Calculated properties

At the SevenNet-l3i5 (machine-learned potential) level, intermetallic Sc4CuAgAl2 in P4/mmm shows a volume of 19.6 Å³ per atom. At the PBE level, boron nitride in F-43m shows a volume of 6.0 Å³ per atom. Experimentally, BN (F-43m) has a volume of 5.91 Å³/atom (diffraction).